wurtzite AlN with 16.7% Ga and 16.7% Y on the cation sublattice, 0 GPa, Al₃₂Ga₈Y₈N₄₈ quasirandom supercell, single configuration by DFT (PBEsol) (remark: not checked against measurements) => unit-cell dimension a 3.241 Å, c 5.113 Å
β-MoB (Cmcm), axes c < a < b by RPBE => length of lattice vector a 3.172 Å, lattice constant b 8.560 Å, lattice constant c 3.102 Å [expt.: a = 3.142, b = 8.496, c = 3.072 Å (on the paper's own axes)]
AlN in the zinc blende structure with hafnium occupying 8.33% of the cation sites and carbon 8.33% of the anion sites, 0 GPa, Al₄₄Hf₄C₄N₄₄ quasirandom supercell, single configuration by DFT (PBEsol) (remark: not checked against measurements) => unit-cell dimension a 4.437 Å
Gd-doped polar orthorhombic ZrO₂ (Pca2₁) with Gd on 6.25% of cation sites and charge-compensating vacancies on 1.56% of O sites, (001) film, equibiaxial strain +1%, one SQS realization, cell contents Zr₃₀Gd₂O₆₃ by r2SCAN meta-GGA (remark: not checked against measurements) => unit-cell dimension a 5.345 Å, b 5.150 Å, c 5.108 Å
MgAl₂Si₂ (P3̄m1) by r2SCAN meta-GGA => length of lattice vector a 4.062 Å, lattice constant c 6.678 Å [expt.: MgAl2Si2 (P-3m1): a = 4.05, c = 6.74 Å (nanostructure)]
polar o-phase ZrO₂ with Ce replacing 12.5% of the cations plane by plane, in adjacent cation planes normal to its a axis, σ = 0, Zr₂₈Ce₄O₆₄ supercell by r2SCAN+rVV10 => unit-cell dimension a 5.311 Å, b 5.113 Å, c 5.130 Å
wurtzite GaN with 4.17% Zn and 4.17% Hf on the cation sublattice, 0 GPa, Ga₄₄Zn₂Hf₂N₄₈ quasirandom supercell, single configuration by HSE06 hybrid DFT (remark: not checked against measurements) => unit-cell dimension a 3.205 Å, c 5.192 Å
wurtzite Zn0.67Mg0.33O with Sr on 4.17% of the cation sites, stress-free, one quasi-random Zn30Mg16Sr2O48 cell by r2SCAN+rVV10 (remark: not checked against measurements) => unit-cell dimension a 3.272 Å, c 5.175 Å
rock salt Al0.67Sc0.33N with B on 8.33% of the cation sites, stress-free, one quasi-random Al28Sc16B4N48 cell by DFT (PBEsol) (remark: not checked against measurements) => unit-cell dimension a 4.225 Å
Pd₅GaAs (P4/mmm) by r2SCAN meta-GGA => length of lattice vector a 3.958 Å, lattice constant c 6.884 Å [expt.: a = 3.949, c = 6.876 Å (tetragonal)]
wurtzite AlN with 8.33% Ca and 8.33% Si on the cation sublattice, (0001) film, equibiaxial strain 0%, one SQS realization, cell contents Al₄₀Ca₄Si₄N₄₈ by DFT-LDA (remark: not checked against measurements) => unit-cell dimension a 3.124 Å, c 4.999 Å
NbN (P-6m2) by r2SCAN meta-GGA => length of lattice vector a 2.952 Å, lattice constant c 2.875 Å
Chevrel-type CdMo₆S₈ by r2SCAN meta-GGA => lattice parameter a (hexagonal setting) 9.432 Å, lattice parameter c (hexagonal setting) 10.831 Å
polar orthorhombic (Pca21) HfO2 with Mg on 3.12% of the cation sites and compensating vacancies on 1.56% of the O sites, (001) film at +1% biaxial strain, one quasi-random Hf31MgO63 cell by r2SCAN meta-GGA (remark: not checked against measurements) => unit-cell dimension a 5.291 Å, b 5.078 Å, c 5.042 Å
Ga-doped layered hexagonal Al₀.₇₅Sc₀.₂₅N (8.33% of cation sites, layers held flat), ε_xx = ε_yy = +1% referred to the wurtzite phase's (0001) plane, one SQS realization, Al₃₂Sc₁₂Ga₄N₄₈ by DFT-LDA (remark: not checked against measurements) => unit-cell dimension a 3.236 Å, c 4.398 Å
wurtzite AlN with 8.33% Sr and 8.33% Sn on the cation sublattice, 0 GPa, Al₄₀Sr₄Sn₄N₄₈ quasirandom supercell, single configuration by DFT (PBEsol) (remark: not checked against measurements) => unit-cell dimension a 3.212 Å, c 5.137 Å
wurtzite GaN with 2.08% Be on the cation sublattice and 2.08% O on the anion sublattice, 0 GPa, Ga₄₇BeN₄₇O quasirandom supercell, single configuration by DFT (PBEsol) (remark: not checked against measurements) => unit-cell dimension a 3.177 Å, c 5.173 Å
layered hexagonal AlN co-doped with 6.25 cat% Zn and 2.08 cat% Mo, held flat, 0 GPa, Al₄₄Zn₃MoN₄₈ quasirandom supercell, single configuration by DFT (PBEsol) (remark: not checked against measurements) => unit-cell dimension a 3.308 Å, c 4.199 Å
β-LiSn by r2SCAN meta-GGA => length of lattice vector a 4.433 Å, lattice constant c 25.765 Å [expt.: a = 4.387, c = 25.511 Å (experimental cell quoted from ICSD 107516)]
halite-type Al₀.₇₅Sc₀.₂₅N with lutetium replacing 12.5% of the host cations, 0 GPa, Al₃₀Sc₁₂Lu₆N₄₈ quasirandom supercell, single configuration by r2SCAN meta-GGA (remark: not checked against measurements) => unit-cell dimension a 4.283 Å
halite-type Al₀.₇₅Sc₀.₂₅N with indium replacing 2.08% of the host cations, 0 GPa, Al₃₅Sc₁₂InN₄₈ quasirandom supercell, single configuration by r2SCAN meta-GGA (remark: not checked against measurements) => unit-cell dimension a 4.191 Å
layered hexagonal GaN co-doped with 12.5 cat% Ca and 12.5 cat% Zr, held flat, 0 GPa, Ga₃₆Ca₆Zr₆N₄₈ quasirandom supercell, single configuration by r2SCAN meta-GGA (remark: not checked against measurements) => unit-cell dimension a 3.450 Å, c 4.730 Å
TiO₂ (rutile phase, 8-f.u. supercell, 1 Ti replaced with Zr), (110) film at +2% biaxial strain, space group Cm, the ideal rutile cell's axes a ≤ b by DFT-LDA (remark: not checked against measurements; for one orientation of the dopants; its symmetry isn't settled) => length of lattice vector a 4.611 Å, lattice constant b 4.611 Å, lattice constant c 3.019 Å, volume per formula unit 32.07 Å^3, largest cell-angle deviation Δθ_max from 90° 2.3 deg
AlN in the layered hexagonal phase, with the layers constrained to be flat, coherent with the wurtzite (0001) plane under +2% biaxial strain by DFT (PBEsol) (remark: not checked against measurements) => unit-cell dimension a 3.175 Å, c 4.300 Å